First-principles data

With HISS, we obtain for Ti3AuN (Pm-3m) (remark: doubtful) an average volume per atom of 13.8 Å3/atom.
With r²SCAN, we obtain for Rb2AuBr (R-3m) (in the unit cell of Rb2AuCl) (remark: without LO-TO splitting) an ω_max(Γ) of 100 cm-1.
With HSE12s, we obtain for Mg5Y (Cmmm) (sheared by +3.6% between the [001] and [100] axes) a calculated band gap of 0.00 eV.
Calculations on PtAsS (Pmn2_1) with HSE yield a near-Fermi-level density of states (DOS, window half-width ≈ 0.2 eV) of 0.483 states/eV per atom.
Calculations on Cd3Hg3Se5Te (P3m1) with N12 yield a Voigt–Reuss–Hill shear modulus of 15.19 GPa, an E_VRH of 40.99 GPa, a C11 of 70.42 GPa, a C12 of 35.34 GPa, a C13 of 30.45 GPa and a C33 of 74.63 GPa.
With MN15-L, we obtain for Ge4C (R3m) a calculated band gap of 0.00 eV.
Calculations on RbScO2 (R-3m) with optB88-vdW yield a me* of 0.64 mₑ.
With GGA-PBEsol, we obtain for BaRuAs (P4/nmm) a ΔHf of -0.67 eV/atom.
With r²SCAN-L, we obtain for MnAl2 (P4/mmm) a total magnetic moment per atom of 0.49 μ_B/atom.
In the lab, unstrained Ag (Fm-3m) shows a plasma energy of 9.01 eV, a plasma energy of 9.12 eV (Drude model) and a plasma energy of 9.2 eV (Drude plasma energy). With v2-sregTM, we obtain for Ag (Fm-3m) (uniaxial strain ε = -0.8% along [111]) a near-Fermi-level density of states (DOS, window half-width ≈ 0.2 eV) of 0.269 states/eV per atom, an avg. Fermi velocity vF of 14.03 10⁵ m/s, a direction-averaged Drude plasma frequency of 9.068 eV, an ωp (basal plane) of 9.051 eV, a c-axis Drude plasma frequency of 9.101 eV and a bulk resistivity × MFP, directional mean of 8.565 10⁻¹⁶ Ω m².
With GGA-PBEsol, we obtain for CaGeF6 (R-3) a mean high-frequency relative permittivity of 2.009, a polarization-averaged long-wavelength refractive index of 1.417 and a Δn (ne − no) of 0.005.
Calculations on Ga2AlP2N (I-4m2) with GGA-PBEsol yield an average volume per atom of 16.9 Å3/atom.
With HSE, we obtain for ordered Cd0.25Hg0.25Zn0.5Te (P3m1) a calculated lowest direct bandgap of 1.112 eV.
Calculations on ordered Cd0.5Zn0.5S (P-4m2) (uniaxial strain ∥ [001]: +1.6%, transverse dimensions constant) with GGA-PBEsol yield an energy difference ΔE with respect to the unstrained lattice of 1.253 meV per atom and an axial stress under uniaxial loading (tensile positive) of 1.453 GPa.
Calculations on MnP-type NiSi (Pnma) (+2% uniaxial strain along [100]) with SevenNet-l3i5 (machine-learned potential) yield a lowest zone-center optical phonon frequency (negative if imaginary) of 130.5 cm-1.
Calculations on CaZnGe (P4/nmm) with SCAN+rVV10 yield an average volume per atom of 20.5 Å3/atom.
Experiment gives unstrained PtAl2 (Fm-3m) a volume of 17.20 Å³/atom (diffraction). With MEAM (force field), we obtain for fluorite-type PtAl2 (uniaxial strain ε = -2.4% along [001]) an average volume per atom of 17.7 Å3/atom.
With GGA-PBEsol, we obtain for La2PtSe (P4/mmm) a calculated band gap of 0.00 eV.
With GGA-PBEsol, we obtain for Sr4SbBiO (I4mm) a hole effective mass (harmonic mean over directions) of 0.233 mₑ, a Voigt–Reuss–Hill shear modulus of 26.63 GPa, an E_VRH of 65.38 GPa, a C11 of 85.86 GPa and a C12 of 22.87 GPa.
With r²SCAN, we obtain for ZrSb2 (I4/mcm) a ΔHf of -0.61 eV/atom.
With HSE, we obtain for Cu4SiP (R-3m) (remark: without LO-TO splitting) an ω_max(Γ) of 327 cm-1.
With GGA-PBEsol, we obtain for ordered Al1.5Ga0.5SbBi (Fmm2) (uniaxial strain ε = -3% along [010]) a lowest zone-center optical phonon frequency (negative if imaginary) of 44.20 cm-1.
With HSEsol, we obtain for rhombohedral Ni3C (uniaxial strain ∥ [11-20]: +2%, transverse dimensions constant) a calculated band gap of 0.00 eV.
With r²SCAN, we obtain for Sr2LaNbO6 (I4/m) a me* of 0.90 mₑ.